Simulation summary

Crystal & Space group & System & Method & Remark & Result & experiment \\
\hline
Ga2HfMo2Sc & Amm2 & +3% uniaxial strain along [010] & GGA-PBEsol & - & a 8.610 Å; b-axis lattice constant 5.388 Å; lattice parameter c 8.976 Å; D_calc 8.850 g/cm³; mean distance to the closest neighbouring atom 2.716 Å; distance from molybdenum to the closest atom in its first coordination shell 2.539 Å & - \\
Co2Si2TaTi & Pmn21 & +0.5% uniaxial strain along [001] & GGA-PBEsol & - & distance from Ti to its farthest first-shell neighbor 2.865 Å; mean strain normal to the load axis -0.150 % & - \\
HfZrNbN3 & Imm2 & +1% uniaxial strain along [100] & LAK & - & density of states within about 0.2 eV of the Fermi energy 0.301 states/eV per atom & - \\
germanium carbide & P63mc & on the lattice of SiC & GGA-PBEsol & - & εs 10 & - \\
GaN3ScY & P3m1 & - & GGA-PBEsol & - & me* 0.36 m0 & - \\
Cu2ZrP2 & P-3m1 & +0.8% biaxial strain in the (0001) plane & GGA-PBEsol & - & a 3.811 Å; lattice parameter c 6.059 Å; D_calc 6.106 g/cm³; mean distance to the closest neighbouring atom 2.367 Å; distance from zirconium to the closest atom in its first coordination shell 2.677 Å; distance from Zr to its farthest first-shell neighbor 2.677 Å & - \\
GeMg2N4Si & Pc & +1.5% biaxial strain in the (010) plane, other dimensions held & GGA-PBEsol & - & mean distance to the closest neighbouring atom 1.860 Å; distance from magnesium to the closest atom in its first coordination shell 2.093 Å; distance from Mg to its farthest first-shell neighbor 2.145 Å & - \\
NbTe4W & - & nanosheet, +1% uniaxial strain along a shortest lattice vector & revPBE & - & work function Φ 4.8 eV & - \\
HfPtSSe3 & P3m1 & - & PBE+D3(BJ) & - & K0 41 GPa & - \\
As2CeNi2 & I4/mmm & - & WC & doubtful & density of states within about 0.2 eV of the Fermi energy 1.173 states/eV per atom; spin polarization P close to the Fermi level 36.85 %; maximum local spin moment 0.319 μB & - \\
cubic trisodium bismuthide & - & - & PET-OMat-S (machine-learned potential) & - & K0 19 GPa & - \\
BaCaTi2O6 & Fm-3m & +3% biaxial strain in the (110) plane & rigid-ion Morse (force field) & - & strain energy 22.59 meV per atom; average in-plane normal stress (+ tensile, − compressive) 9.469 GPa & - \\
BrClN2Ti2 & Pmm2 & - & PBE+D3(BJ) & - & ΔEf -1.6 eV atom⁻¹ & - \\
Hf2ZrTiO8 & I-42m & +2% biaxial strain in the (001) plane & GGA-PBE & - & strain along the (001) plane normal -1.148 % & - \\
B2Fe5Si & I4/mcm & - & GGA-PBEsol & doubtful: it includes the strain energy of another functional's geometry & ΔEf -0.4 eV atom⁻¹ & - \\
GeRuSe4 & Cmmm & - & PBEsol+SOC & - & density of states within about 0.2 eV of the Fermi energy 0.836 states/eV per atom & - \\
Ba4BiSb & I4mm & -3% biaxial strain in the (001) plane & DFT-LDA & - & calculated VBM–CBM gap 0.0 eV & - \\
AsRh4Sb & R-3m & - & GGA-PBE & - & density of states within about 0.2 eV of the Fermi energy 0.397 states/eV per atom & - \\
B1 lithium chloride & - & - & MACE-MPA-0 (machine-learned potential) & - & average volume per atom 17 Å³ per atom & volume 17.00 Å³/atom (diffraction) \\
MoS4W & - & nanosheet & DFT-LDA & - & E_vac − E_VBM 6.1 eV & - \\
Sn2Ti2Zn2Zr & Fmmm & - & GGA-PBE & - & average volume per atom 19 Å³ per atom & - \\
Al2NP & R3m & +3% biaxial strain in the (0001) plane, other dimensions held & DFT-LDA & - & strain energy 19.54 meV per atom; average in-plane normal stress (+ tensile, − compressive) 6.824 GPa & - \\
CoLa2PdSi4 & Amm2 & - & PET-OMat-S (machine-learned potential) & without LO-TO splitting & highest optical phonon frequency at Γ 397 cm-1 & - \\
germanium(IV) oxide & I41/amd & - & GGA-PBEsol & - & minimum optical phonon frequency ω_min at the Γ point (imaginary modes negative) 191.4 cm-1; average high-frequency dielectric constant 4.037 & GeO2 (P42/mnm): electronic permittivity 4.4 (along c) \\
SrWO4 & I41/a & at 6 GPa & r2SCAN meta-GGA & - & a 5.328 Å; lattice parameter c 11.56 Å; D_calc 6.787 g/cm³; mean distance to the closest neighbouring atom 1.902 Å & SrWO4 (I41/a) at ambient pressure: a = 5.408 Å (X-ray powder diffraction); SrWO4 (scheelite, I41/a) at ambient pressure: density 6.35 g/cm³ (calculated from X-ray cell) \\
B2Fe5Ti3 & P4/mbm & - & GGA-PBE & - & magnetization M 0.1 Bohr magnetons per atom & - \\
gallium mononitride & P-6m2 & - & r2SCAN+D3(BJ) & doubtful: it includes the strain energy of another functional's geometry & ΔEf 0.3 eV atom⁻¹ & GaN (P63mc): formation enthalpy -100 kJ/mol \\
Mn5FeSn2 & Amm2 & -1.2% biaxial strain in the (010) plane & PET-OMat-S (machine-learned potential) & - & strain energy 3.136 meV per atom; average in-plane normal stress (+ tensile, − compressive) -3.064 GPa & - \\
CuN2RbTi & P-4m2 & -3% uniaxial strain along [100] & GGA-PBEsol & doubtful & me* 0.43 m0 & - \\
CsCl-type nickel monoaluminide & - & - & DFT-LDA & without LO-TO splitting & highest optical phonon frequency at Γ 308 cm-1 & - \\
KNaVF6 & F-43m & +2% biaxial strain in the (001) plane, other dimensions held & rSCAN & - & maximum local spin moment 0.950 μB & - \\
As3Cd2I & C2/c & +4.5% biaxial strain in the (001) plane & GGA-PBEsol & - & me* 0.30 m0 & - \\